Calculated properties

PBE predicts that a nanosheet of indium monobromide has a unit-cell parameter a of 4.657 angstrom, a mean nearest-neighbour distance of 3.023 angstrom and a thickness between the outermost atoms of 3.420 angstrom.
r2SCAN predicts that VReSTe$_3$ in P3m1 (on the lattice of WReSTe3) has a N(E) within ~0.2 eV of E$_F$ of 0.637 states/eV per atom, a degree of spin polarisation around E$_F$ of -15.22 % and a maximum site-projected spin moment of 0.721 μB.
PET-OMAD-S (machine-learned potential) predicts that Ti8Si5Ge3 in P2/m (+1% uniaxial strain along [001]) (remark: doubtful) has an elastic strain energy of 0.842 meV atom⁻¹ and an axial stress under uniaxial loading (tensile positive) of 1.838 GPa.
PBE gives TiW in Cmmm (+3.6% uniaxial strain along [001]) a volume of 16.4 Å3/atom.
SevenNet-0 (machine-learned potential) gives ordered AlSe$_{0.5}$S$_{0.5}$ in Pmn2$_1$ (remark: doubtful: it relaxed to a cell whose proportions differ from the given one's by over 8%) a lowest optical phonon frequency at Γ (imaginary shown as negative) of 48.50 cm^-1.
PET-MAD-S 1.6 (machine-learned potential) gives ordered W$_{0.75}$Mo$_{0.25}$Si$_2$ in P2/m (-1.5% biaxial strain in the (010) plane) an elastic strain energy of 10.81 meV atom⁻¹ and a direction-averaged in-plane stress σ$_{ip}$ (positive for tension) of -8.947 GPa.
PBE gives Co$_2$PBr in P$\bar{6}$m2 (-0.5% biaxial strain in the (0001) plane) an ε$_{zz}$ (z normal to the (0001) plane) of 0.359 %.
EAM (force field) gives ZrTiCu2 in P4mm (+0.5% biaxial strain in the (001) plane) an elastic strain energy of 0.211 meV atom⁻¹ and a direction-averaged in-plane stress σ$_{ip}$ (positive for tension) of 0.442 GPa.
PBEsol predicts that chalcopyrite cadmium silicon diarsenide has an effective mass of electrons of 0.05 mₑ.
MACE-MPA-0 (machine-learned potential) predicts that BaPbRu$_2$O$_6$ in Imm2 has a volume of 13.2 Å3/atom.
PBEsol predicts that TaNbO$_5$ in P1 (P1 order with 33% unlike pairs) (remark: doubtful: the cell may not be fully relaxed) has an energy relative to the ordered Pm structure of 0.540 meV atom⁻¹.
PBEsol predicts that PbSnSSe in R3m has a volume of 25.9 Å3/atom.
PBEsol predicts that a nanosheet of FeVS$_2$Te$_2$ has a N(E) within ~0.2 eV of E$_F$ of 0.445 states/eV per atom, a degree of spin polarisation around E$_F$ of -6.93 % and a maximum site-projected spin moment of 0.416 μB.
PET-MAD-S 1.6+D3(BJ) (machine-learned potential) gives ordered GaSe$_{0.5}$S$_{0.5}$ in P$\bar{6}$m2 a bulk modulus B of 36 GPa.
PBEsol predicts that alpha-calcium difluoride (+2% biaxial strain in the (001) plane, other dimensions held) (remark: without LO-TO splitting) has a top zone-centre optical mode of 312 cm^-1. Experimentally, unstrained CaF2 (fluorite, Fm-3m) has a highest zone-centre phonon of 320 cm⁻¹ (Raman spectroscopy).
PBEsol predicts that Cd$_2$As$_3$I in C2/c (+3% biaxial strain in the (001) plane) has a longest As bond length in the first coordination shell of 2.711 angstrom and an ε$_{zz}$ (z normal to the (001) plane) of -2.072 %.